{"formula": "dwornikite (NiSO4·H2O)", "xc": "RPBE", "elastic stiffness coefficient c33 [GPa]": 78.4, "elastic stiffness coefficient c44 [GPa]": 28.5, "elastic stiffness coefficient c66 [GPa]": 32.1}
{"formula": "gamma'-MoC", "sg": "P63/mmc", "xc": "B3LYP", "elastic stiffness coefficient c33 [GPa]": 491, "elastic stiffness coefficient c44 [GPa]": 68.9, "elastic stiffness coefficient c66 [GPa]": 196}
{"formula": "EuTiO3", "sg": "Pm-3m", "xc": "HSE06+D3", "elastic stiffness coefficient c33 [GPa]": 393, "elastic stiffness coefficient c44 [GPa]": 125, "elastic stiffness coefficient c66 [GPa]": 125, "measured": "C44 = 116.3 GPa (cubic perovskite, single crystal, 288 K, resonant ultrasound spectroscopy)"}
{"formula": "C15 yttrium dialuminide", "xc": "vdW-DF-cx", "elastic stiffness coefficient c33 [GPa]": 181, "elastic stiffness coefficient c44 [GPa]": 59.1, "elastic stiffness coefficient c66 [GPa]": 59.1}
{"formula": "lithium", "sg": "Im-3m", "xc": "BLYP", "elastic stiffness coefficient c33 [GPa]": 14.8, "elastic stiffness coefficient c44 [GPa]": 11.2, "elastic stiffness coefficient c66 [GPa]": 11.2, "measured": "C44 = 10.8 GPa (bcc, single crystal, 78 K, adiabatic)"}
{"formula": "PrRu4P12", "sg": "Im-3", "xc": "PBEsol", "elastic stiffness coefficient c33 [GPa]": 318, "elastic stiffness coefficient c44 [GPa]": 106, "elastic stiffness coefficient c66 [GPa]": 106}
{"formula": "hcp rhenium", "xc": "r2SCAN+D4", "elastic stiffness coefficient c33 [GPa]": 721, "elastic stiffness coefficient c44 [GPa]": 160, "elastic stiffness coefficient c66 [GPa]": 180, "measured": "C33 = 682.82 GPa (hcp, single crystal, 298 K, adiabatic), C44 = 162.5 GPa (single crystal, 300 K), C66 = 171.4 GPa (hexagonal, single crystal, 298 K)"}
{"formula": "AlB2-type VB2", "sg": "P6/mmm", "xc": "r2SCAN", "elastic stiffness coefficient c33 [GPa]": 514, "elastic stiffness coefficient c44 [GPa]": 235, "elastic stiffness coefficient c66 [GPa]": 298}
{"formula": "body-centered cubic barium", "xc": "BEEF-vdW", "elastic stiffness coefficient c33 [GPa]": 11.9, "elastic stiffness coefficient c44 [GPa]": 10.3, "elastic stiffness coefficient c66 [GPa]": 10.3, "measured": "C44 = 10 GPa (bcc)"}
{"formula": "lithium metagermanate", "sg": "Cmc2_1", "xc": "optB88-vdW", "elastic stiffness coefficient c33 [GPa]": 135, "elastic stiffness coefficient c44 [GPa]": 51.2, "elastic stiffness coefficient c66 [GPa]": 36.7}
{"formula": "rock-salt europium telluride", "xc": "PBEsol", "elastic stiffness coefficient c33 [GPa]": 109, "elastic stiffness coefficient c44 [GPa]": 15.9, "elastic stiffness coefficient c66 [GPa]": 15.9, "measured": "C44 = 16.3 GPa (single crystal, 77.6 K, ultrasonic velocities)"}
{"formula": "Ti2AlC MAX phase", "sg": "P63/mmc", "xc": "PBE", "elastic stiffness coefficient c33 [GPa]": 270, "elastic stiffness coefficient c44 [GPa]": 109, "elastic stiffness coefficient c66 [GPa]": 120}